r2SCAN+D3(BJ) run on AgSbS16F6 (No. 15), under 0.5 GPa pressure finished: average volume per atom = 20.7 Å³/atom; vs expt.: AgSbS16F6 (C2/c) at ambient pressure: volume 21.92 Å³/atom (diffraction)
MS0 run on NaScW2O8 (sodium scandium tungsten oxide) (No. 164) finished: average volume per atom = 15.7 Å³/atom
MACE-MPA-0 (machine-learned potential) run on Sc-Co-In compound Sc3CoIn (No. 194), uniaxially strained by -0.8% along [1-100] finished: average volume per atom = 20.8 Å³/atom
PET-OMat-S+D3(BJ) (machine-learned potential) run on auric chloride (AuCl3) (No. 14), under 8 GPa pressure finished: average volume per atom = 20.0 Å³/atom
HSEsol run on Mg3Sc2O6 (R3m) finished: average volume per atom = 11.9 Å³/atom
HSE06+D3 run on C2H6Hg (P21/c), at 2 GPa finished: average volume per atom = 9.5 Å³/atom
OFR2 run on Pd-Cu-Ag compound PdCu2Ag (No. 123) finished: average volume per atom = 13.5 Å³/atom
PET-OMat-S (machine-learned potential) run on Ag-In-Sn compound Ag9InSn2 (No. 187), +3% (0001) biaxial strain finished: average volume per atom = 20.4 Å³/atom
GGA-PBEsol run on rhombohedral LaCuO3 finished: average volume per atom = 11.3 Å³/atom; vs expt.: volume 11.54 Å³/atom (diffraction)
GGA-PBEsol run on Ti3VAl2N2 (titanium vanadium aluminum nitride) (No. 187) finished: average volume per atom = 12.5 Å³/atom
HSE run on Rb2Ag2TiSe4 (rubidium silver titanium selenide) (No. 21) finished: average volume per atom = 29.8 Å³/atom
MACE-MPA-0+D3(BJ) (machine-learned potential) run on GaSF (No. 156), under 2 GPa pressure finished: average volume per atom = 19.1 Å³/atom
GGA-PBEsol run on VTl2F4 (vanadium thallium fluoride) (No. 139) finished: average volume per atom = 16.7 Å³/atom
PET-MAD-S 1.6 (machine-learned potential) run on body-centered cubic molybdenum, uniaxially strained by +2.4% along [001] finished: average volume per atom = 16.0 Å³/atom; vs expt.: unstrained Mo (Im-3m): volume 15.59 Å³/atom (diffraction)
GGA-PBEsol run on Hf3B2N (No. 164), uniaxially strained by -1.2% along [0001] finished: average volume per atom = 12.8 Å³/atom
SevenNet-0+D3(BJ) (machine-learned potential) run on ScInGaAlSe6 (No. 146) finished: average volume per atom = 22.9 Å³/atom
HISS run on Mn2CSb (P63/mmc) (remark: doubtful: it relaxed to a cell whose proportions differ from the given one's by over 8%) finished: average volume per atom = 16.7 Å³/atom
r²SCAN run on Mo-W compound MoW6 (No. 12), under 3 GPa pressure finished: average volume per atom = 15.8 Å³/atom
SevenNet-0 (machine-learned potential) run on UFe2Ge2 (uranium iron germanide) (No. 139), uniaxially strained by +2% along [001] finished: average volume per atom = 15.7 Å³/atom
HISS+SOC run on Cu2AuTe6 (copper gold telluride) (No. 162) finished: average volume per atom = 24.2 Å³/atom
GGA-PBEsol run on LaRu2Si (lanthanum ruthenium silicide) (No. 63), under 4 GPa pressure finished: average volume per atom = 18.1 Å³/atom
Stillinger-Weber (force field) run on ordered Cd0.5Zn0.5Te (No. 156) finished: average volume per atom = 31.0 Å³/atom
MACE-MPA-0 (machine-learned potential) run on La2Pd2Tl (P4/mbm), at 1.5 GPa finished: average volume per atom = 24.9 Å³/atom
r2SCAN+D3(BJ) run on Ta3ReS6Se2 (Imm2), +3% biaxial strain in the (010) plane finished: average volume per atom = 20.4 Å³/atom
PET-OMat-S (machine-learned potential) run on CdHgV2O6 (cadmium mercury vanadium oxide) (No. 1) finished: average volume per atom = 19.5 Å³/atom
HISS+SOC run on fluorite-type PtSn2 (Fm-3m), -1.5% biaxial strain in the (111) plane finished: average volume per atom = 21.8 Å³/atom; vs expt.: unstrained PtSn2 (Fm-3m): volume 22.25 Å³/atom (diffraction)
PET-OMAD-S (machine-learned potential) run on Zr-Tl compound Zr5Tl (No. 65) finished: average volume per atom = 21.9 Å³/atom
TM run on trimanganese silicide (Mn3Si) (No. 221) finished: average volume per atom = 11.2 Å³/atom; vs expt.: Mn3Si (Fm-3m): volume 11.71 Å³/atom (diffraction)
SevenNet-0 (machine-learned potential) run on Cu3AgPb2Te6 (copper silver lead telluride) (No. 1), uniaxially strained by +1.5% along [001] finished: average volume per atom = 32.2 Å³/atom
r2SCAN+D3(BJ) run on C8H9NSe (No. 2) finished: average volume per atom = 10.3 Å³/atom
PBEsol+D3(BJ) run on Zn5CdSnO8 (zinc cadmium tin oxide) (No. 71) finished: average volume per atom = 10.9 Å³/atom
DFT-LDA run on AsSbSeTe2 (C2), at 2 GPa finished: average volume per atom = 26.4 Å³/atom